Calculated properties

NbRhSi [Pnma] by phonons alone in r2SCAN, at 300 K => mean free path of electrons at 300 K in r2SCAN, with any correction for spin-orbit coupling 10.3 nm, phonon-limited resistivity at 300 K in r2SCAN, with any correction for spin-orbit coupling 51.87 μΩ cm
Pd2AsTe [P21/c] by r²SCAN => magnetic moment 0.00 μB per atom
HgCr2O4 [Fd-3m] by r2SCAN+U => largest atomic moment 2.50 μB, magnetisation 0.85 T, lead of parallel spins over the best other order 3 meV per magnetic atom; vs experiment: ordered moment = 1.74 μB (for Cr, assuming a single magnetic phase, at a low temperature, by neutron diffraction, on a polycrystal)
Li4Ni3Ti3Nb2O16 [Cm] by r2SCAN+U with the gap of HSE06, with independent particles => film's extinction coefficient k at 365 nm 0.01, film's refractive index n at 365 nm 2.37
CaH4P2O8 [P-1] by r2SCAN+rVV10 => bulk modulus 54 GPa
WPt12 [Im-3] by r²SCAN => shear modulus 67 GPa, Young's modulus 184 GPa
Sc2Te3 [Immm] by HSE06 => magnetic moment 0.00 μB per atom
Zn2SnGeP4 [I-4] by HSE06 => lattice thermal conductivity along a at 300 K by the Boltzmann equation in HSE06 32.84 W/(m K), lattice thermal conductivity along b at 300 K by the Boltzmann equation in HSE06 32.84 W/(m K), lattice thermal conductivity along c at 300 K by the Boltzmann equation in HSE06 32.75 W/(m K), free path beyond which half of the heat is carried at 300 K by the Boltzmann equation in HSE06 456.1 nm, mean lattice thermal conductivity with one isotope of each element at 300 K by the Boltzmann equation in HSE06 35.52 W/(m K), share of the heat-carrying phonons' scattering that is by four-phonon collisions at 300 K by the Boltzmann equation in HSE06 10.0 %
chalcopyrite CdSnP2 [I-42d], temperature: 300, mass of: P, mass: 74.9 by Boltzmann equation in r2SCAN+rVV10, with P's mass set to 74.9 => mean lattice thermal conductivity at 300 K by the Boltzmann equation in r2SCAN, with one element's mass changed 12.26 W/(m K), lattice thermal conductivity in its best direction at 300 K by the Boltzmann equation in r2SCAN, with one element's mass changed 12.45 W/(m K), lattice thermal conductivity in its worst direction at 300 K by the Boltzmann equation in r2SCAN, with one element's mass changed 12.16 W/(m K), ratio of the best direction's lattice thermal conductivity to the worst's at 300 K by the Boltzmann equation in r2SCAN, with one element's mass changed 1.02, mean lattice thermal conductivity with one isotope of each element at 300 K by the Boltzmann equation in r2SCAN, with one element's mass changed 12.44 W/(m K), mean width of the phonons, as a share of their frequency, at 300 K by the Boltzmann equation in r2SCAN, with one element's mass changed 1.23 %
BaU2O7 [I41/amd] by HSE06 => calculated least direct gap 4.04 eV
Nb2SiTe4 [P-1] by derived from AMSET without the carriers' screening of phonons (r2SCAN's bands fitted to HSE06's, with spin-orbit coupling), and from the phonons' Boltzmann equation (r2SCAN+rVV10) => peak figure of merit with holes at 600 K for the lattice scaled from 300 K 0.286
Sc2TeO6 [P321] by r2SCAN with the gap of HSE06, with independent particles => film's extinction coefficient k at 193 nm 0.26, film's refractive index n at 193 nm 2.55
Hf3GaN [Cmcm] by r2SCAN+rVV10 => volume 16.2 Å³ per atom
Ag2GaAlO4 [P-3m1] by HSE06 => lattice thermal conductivity in its best direction at 300 K by the Boltzmann equation in HSE06 26.05 W/(m K)
Zr4N [P2/m], (111) surface by r²SCAN => work function 3.19 eV
Ce2Ni3ZnSi4(100) [P-4m2] by r²SCAN => surface energy 1.60 J/m²